Q: What does r2SCAN meta-GGA give for Ba4 In2 Zn1 [#139]?
A: The average DOS within approximately ±0.4 eV of the Fermi level is 0.885 states/eV per atom.

Task: estimate the r2SCAN meta-GGA result for the (100) surface plane of Ba1 Se4 Ti1 Zn1 [#125] (16.3 Å thin film).
Answer: E_vac − E_CBM 4.1 eV

Task: estimate the HISS result for AlB2-type tantalum diboride [#191].
Answer: average DOS within approximately ±0.4 eV of the Fermi level 0.281 states/eV per atom

Q: What does r2SCAN meta-GGA give for a neutral titanium vacancy in Ni7 Ti1 [#225] (32 atoms per supercell)?
A: The average DOS within approximately ±0.4 eV of the Fermi level is 1.013 states/eV per atom, the spin polarization around the Fermi energy is -63.01 %, the total spin magnetic moment of the cell is 14.7 Bohr magnetons and the largest single-site spin moment (m_max) is 0.908 Bohr magnetons.

Q: What does rVV10 give for Hg substituting for Ga in TiCoPdGa [F-43m] (1 in 8) (remark: doubtful: the cells may be in different spin or electronic states, so their differences needn't come from the stated change)?
A: The total spin magnetic moment of the cell is 5.85 Bohr magnetons.

Task: estimate the DFT-LDA result for the (100) surface of Ga5P2As2Sb [C2] (17.9 Å film) (remark: doubtful: it includes the strain energy of another functional's geometry).
Answer: surface energy per unit area 1.1 J m-2

Task: estimate the DFT (PBEsol) result for a rhodium substitutional on tantalum (site 1 of 2) in triclinic bismuth tantalate (1 in every 4 substituted) (remark: doubtful: the moment doesn't fit the electron count, so bands are partly filled on this k-mesh).
Answer: calculated widest band gap in the vicinity of the Fermi level 1.147 eV and calculated energy separation between the highest filled and lowest empty states 0.000 eV
In experiments on undoped BiTaO4 (P-1), the band gap is 2.77 eV (powder, UV-visible diffuse reflectance).

Task: estimate the HISS result for zinc cyanamide [#122].
Answer: calculated VBM–CBM gap 5.5 eV
Measurements on it find a band gap of 4.32 eV (indirect gap).

Q: What does r2SCAN meta-GGA give for a neutral phosphorus vacancy in Ba1 P2 Pd8 [#12] (33 atoms per supercell)?
A: The average displacement of first-nearest-neighbor atoms away from the defect site is -0.016 Å and the maximum host-atom displacement is 0.242 Å.

Task: estimate the HSE06 hybrid DFT result for the (11-20) surface of HfV3C4 [R-3m] (6.0 Å film).
Answer: WF 3.9 eV

Q: What does DFT (PBEsol) give for Co substituting for Mn in MnCu2Ga [Fm-3m] (1 in 8)?
A: The average DOS within approximately ±0.4 eV of the Fermi level is 0.453 states/eV per atom, the spin polarization around the Fermi energy is -26.46 %, the total spin magnetic moment of the cell is 25.95 Bohr magnetons and the largest single-site spin moment (m_max) is 3.479 Bohr magnetons.

Task: estimate the r2SCAN meta-GGA result for the (110) surface of SrN [C2/m] (9.0 Å film).
Answer: nearest-neighbor distance averaged over all atoms 2.084 Å, slab thickness between the outermost nuclei 8.347 Å and minimum interatomic distance 1.184 Å